Calculated properties

compound; symmetry; system; theory; remark; result; observed
CrB-type YGe; -; under uniaxial strain of -2.4% in the [100] direction; MS-B86bl; -; theoretical bandgap energy 0.00 eV; unstrained YGe (Cmcm): band gap = 0 eV (metallic, no gap)
ordered Mg0.75Zn0.25O; #65; at 2 GPa; DD-r2SCANH; -; theoretical bandgap energy 6.94 eV; -
CsRbSbF5; #38; (100) in-plane biaxial strain of -0.8%; r2SCAN; -; "a 7.015 Å; b 6.504 Å; c 14.04 Å; theoretical density 4.510 g/cm^3; average nearest-neighbor distance 2.271 Å; minimum first-shell coordination distance d_min of Rb 2.810 Å"; -
NbTa2W3; Amm2; -; TM; -; density of states N(E) averaged over approximately EF ± 0.2 eV 0.733 states/eV per atom; -
KHg2AlS4; I222; -; AM05; -; theoretical bandgap energy 1.57 eV; -
CuAg2Al3O6; #12; -; LDA; -; effective mass of electrons 0.61 m₀; -
AgPbIrH6; #156; -; LDA; -; theoretical smallest valence-to-conduction band gap at the same k-point 2.018 eV; -
manganese disilicide; #123; -; RPA@PBEsol; doubtful: it includes the strain energy of another functional's geometry; formation energy from the elements -0.24 eV per atom; -
InAg2Sb; #166; -; r2SCAN; -; formation energy from the elements 0.13 eV per atom; -
CdZnPb2Bi4; #82; -; PET-OMAD-S (machine-learned potential); -; "VRH shear modulus G 8.86 GPa; aggregate Young's modulus Y (VRH) 24.49 GPa; C11 39.57 GPa; C12 31.45 GPa; C13 31.07 GPa; C33 45.15 GPa"; -
AgCuZnPbTe4; I-4; -; HISS; -; theoretical bandgap energy 0.00 eV; -
RhAlF6; #148; -; PBEsol; doubtful; directionally averaged hole effective mass (harmonic mean) 6.193 m₀; -
Na2InScS4; #164; -; HSE06; -; "C13 22.86 GPa; C33 95.57 GPa; C44 15.23 GPa; Poisson's ratio from the Hill-averaged bulk and shear moduli 0.283; polycrystalline longitudinal sound velocity 5.209 km/s; transverse acoustic velocity vT in polycrystalline form 2.867 km/s"; -
delafossite CuAlO2; R-3m; +3% biaxial strain in the (10-10) plane; HISS; -; theoretical smallest valence-to-conduction band gap at the same k-point 4.665 eV; -
CaMg2Bi2; #164; at 1 GPa; r2SCAN; -; volume change -2.419 %; -
TaNbCo4B4; Cmmm; -; r2SCAN+rVV10; -; formation energy from the elements -0.52 eV per atom; -
Sr2TiNbO6; #87; under uniaxial strain of +2% in the [110] direction; r2SCAN; -; "density of states N(E) averaged over approximately EF ± 0.2 eV 0.222 states/eV per atom; strain-induced change in total energy 4.254 meV per atom; σ_uniaxial (tensile > 0) 5.321 GPa"; -
Ti6SiAs; #200; -; PBEsol; without LO-TO splitting; highest-frequency Γ mode without LO–TO splitting 320 cm^-1; -
ordered Hg0.5Zn0.5S; #8; -; Stillinger-Weber (force field); -; "VRH shear modulus G 23.67 GPa; aggregate Young's modulus Y (VRH) 64.32 GPa; Poisson's ratio from the Hill-averaged bulk and shear moduli 0.358; polycrystalline longitudinal sound velocity 4.182 km/s; transverse acoustic velocity vT in polycrystalline form 1.964 km/s; elastic Debye temperature θD 233.7 K"; -
diplatinum silicide; #139; under uniaxial strain of -2% in the [001] direction; MACE-MPA-0 (machine-learned potential); -; average volume per atom 15.5 Å^3/atom; unstrained Pt2Si (I4/mmm): volume = 15.49 Å³/atom (diffraction)
Sc2Si3; #44; -; rSCAN; -; density of states N(E) averaged over approximately EF ± 0.2 eV 0.349 states/eV per atom; -
ZrPdSn; #216; (111) in-plane biaxial strain of +2%; PBEsol; -; lowest optical phonon frequency at Γ (imaginary shown as negative) 166.8 cm^-1; -
Mo4IrPt3; #38; -; HSE03+SOC; -; average volume per atom 14.8 Å^3/atom; -
ordered Cd0.25Mg0.75Se; #25; -; PBEsol+D3(BJ); -; ε(0) 7.7; -
iron; #225; at 2.5 GPa; TPSS; doubtful; average volume per atom 9.9 Å^3/atom; Fe (Fm-3m) at ambient pressure: volume = 11.58 Å³/atom (diffraction)
InGa2Al2Sb5; #8; -; r2SCAN0; -; theoretical smallest valence-to-conduction band gap at the same k-point 1.901 eV; -
KTl2TaO4; #8; (001) in-plane biaxial strain of -0.5%; r2SCAN; -; "lowest optical phonon frequency at Γ (imaginary shown as negative) 24.91 cm^-1; average electronic part of the relative permittivity 3.893; direction-averaged n(0) 1.973"; -
Pt2SO; #69; -; r2SCAN; -; O–neighbour distance averaged over the 4 closest atoms 2.163 Å; -
BaCdSe2; #194; -; HSE06; -; formation energy from the elements -1.37 eV per atom; -
Pb2MgN6C6O6; #148; -; PBEsol; "doubtful: the cell isn't fully relaxed; without LO-TO splitting"; highest-frequency Γ mode without LO–TO splitting 1527 cm^-1; -
Ir2NiGa; #123; -; PET-OMat-S (machine-learned potential); -; incompressibility 234 GPa; -
lanthanum(III) selenide; #11; -; HSE06; -; theoretical bandgap energy 2.23 eV; La2Se3 (I-43d): band gap = 2.3 eV